When unstrained Hg6Si2O7 (C2/m) is measured, the volume is 16.74 Å³/atom (diffraction). With CHGNet 0.3.0 (machine-learned potential), we obtain for edgarbaileyite (Hg6Si2O7) (-0.5% axial strain in the [010] direction) a cell volume per atom of 18.7 Å³ per atom.
Calculations on ordered Sn0.5Si0.5O2 [Cmmm, orthorhombic] (under 3 GPa) with HSE06@PBE yield a theoretical direct band gap of 4.201 eV.
With DFT-PBE, we obtain for Fe5CoNi4 [C2/m, monoclinic] an a-axis length of 7.915 Å, a unit-cell edge length b of 3.580 Å, a unit-cell parameter c of 7.976 Å, a ρ of 8.419 g/cc, a mean nearest-neighbour (NN) spacing of 2.500 Å and a β (conventional cell) of 90.63 degrees.
With DFT-PBE, we obtain for Ce2NiZrO6 [Fm-3m] (remark: doubtful) a mean nearest-neighbour (NN) spacing of 2.142 Å and a mean Ni-site bond distance (CN = 6) of 1.959 Å.
With PBE+U, we obtain for KMnHfF7 [Cmcm, orthorhombic] an a-axis length of 6.729 Å, a unit-cell edge length b of 10.95 Å and a unit-cell parameter c of 8.306 Å.
Calculations on Cu2Co3Ni3 [P4mm, tetragonal] with EAM (force field) (remark: without LO-TO splitting) yield an ω_max(Γ) of 310 1/cm.
Calculations on Li2PbNAs [P4/mmm] (-0.5% biaxial strain in the (001) plane) with MACE-MPA-0 (machine-learned potential) yield a cell volume per atom of 16.2 Å³ per atom.
Calculations on YScTaNbO8 [P2, monoclinic] (-3.6% axial strain in the [001] direction) with DFT-PBEsol yield an orientationally averaged effective hole mass (harmonic average) of 1.797 m₀, an elastic strain energy of 10.68 meV per atom and a σ_uniaxial (tensile > 0) of -7.589 GPa.
With DFT-PBEsol, we obtain for CdHgSSe [R3m] (-3% biaxial strain in the (0001) plane, other dimensions held) a theoretical band gap Eg of 0.00 eV.
Calculations on Ba3Cd2Sb4 [C2/m, monoclinic] with DFT-PBE yield a smallest first-neighbour distance of barium of 3.484 Å and a maximum distance from Ba to its first-shell neighbors of 3.834 Å.
In experiments on KI (Fm-3m), the band gap is 6.0 eV (rocksalt). Calculations on KI [Fm-3m, cubic] with GW (G0W0 from LDA) yield a theoretical band gap Eg of 5.97 eV.
Calculations on Sn3As2 [Pn-3m] (at 1 GPa) with WC (remark: doubtful: the k-mesh, or the interpolation on it, may be too coarse) yield a N(E) within ~0.2 eV of EF of 0.277 states/eV per atom.